Computed values

Crystal; Space group; Case; Method; Remark; Cell volume per atom [Å³ per atom]; lab value
GeSiO4; C2221; -; SevenNet-0 (machine-learned potential); -; 15.4; -
RuCo; Cm; -3% uniaxial strain along [001]; PET-OMat-S (machine-learned potential); -; 12.1; -
α-Si3N4; -; under uniaxial strain of +0.8% in the [11-20] direction; PET-MAD-S 1.6 (machine-learned potential); -; 10.5; unstrained Si3N4 (P31c): volume = 10.49 Å³/atom (diffraction)
tetragonal Cr3SnP; P-42_1m, tetragonal; -; PBEsol; doubtful; 14.6; -
tetragonal BeBi2TiO6; P4mm, tetragonal; -; PBE+D3(BJ); -; 12.0; -
monoclinic NbReS2Se2; Cm, monoclinic; -; PBE+D3(BJ); -; 18.7; -
monoclinic CdCuW2O8; P2, monoclinic; -; LDA; -; 11.3; -
CdZnS2; R3m; -; Stillinger-Weber (force field); -; 22.2; -
tetragonal Cs2CdPbBr6; P4/mmm, tetragonal; -1.5% biaxial strain parallel to (100); PBEsol; -; 36.0; -
trigonal W2MoTaN4; P3m1, trigonal; under uniaxial strain of -3.6% in the [1-100] direction; SevenNet-l3i5 (machine-learned potential); -; 10.4; -
CsCl-type LiAg; Pm-3m; -; vdW-DF-C09; -; 15.0; volume = 15.90 Å³/atom (diffraction)
monoclinic Pt4GeSi3; P2_1, monoclinic; -; PET-OMat-S (machine-learned potential); -; 15.7; -
Si-XII; -; -; Tersoff (force field); -; 18.2; Si (Fd-3m): volume = 20.02 Å³/atom (298 K, diffraction)
HfTa2C3; P-3m1; -3.6% biaxial strain in the (0001) plane; AM05; -; 10.8; -
rhombohedral TiCo; R-3m, rhombohedral; -; MACE-MPA-0 (machine-learned potential); -; 13.4; -
PdSn4; Ccce; -; MACE-MPA-0 (machine-learned potential); -; 24.6; volume = 23.55 Å³/atom (diffraction)